Computed values

DFT (PBEsol) run on Li2Ag4O3 (space group P-3m1), at 2 GPa finished: volume = 12 Å³ per atom
DFT (PBEsol) run on ordered Ge0.25Si0.75 (space group No. 10), (100) in-plane biaxial strain of -2.4% finished: volume = 20 Å³ per atom
PET-OMat-S (machine-learned potential) run on Ni9PtFeMn (space group No. 38), uniaxially strained by +4.5% along [100] finished: volume = 12 Å³ per atom
PBE+D3 run on PbTlI3 (space group No. 221) finished: volume = 48 Å³ per atom [observed: PbTlI3 (Cmcm): volume = 40.81 Å³/atom (diffraction)]
DFT (PBEsol) run on PbSnRb2I6 (space group No. 123) finished: volume = 47 Å³ per atom
PET-MAD-S 1.6 (machine-learned potential) run on Tl2CdGeTe4 (space group I-42m), +1% uniaxial strain along [001] finished: volume = 33 Å³ per atom [observed: unstrained Tl2CdGeTe4 (I-42m): volume = 31.08 Å³/atom (175 K, diffraction)]
DFT (r2SCAN) run on rock-salt HfN (space group Fm-3m) finished: volume = 12 Å³ per atom [observed: volume = 11.53 Å³/atom (diffraction)]
DFT-LDA run on CdO (space group No. 129) finished: volume = 12 Å³ per atom [observed: CdO (Fm-3m): volume = 12.95 Å³/atom (diffraction)]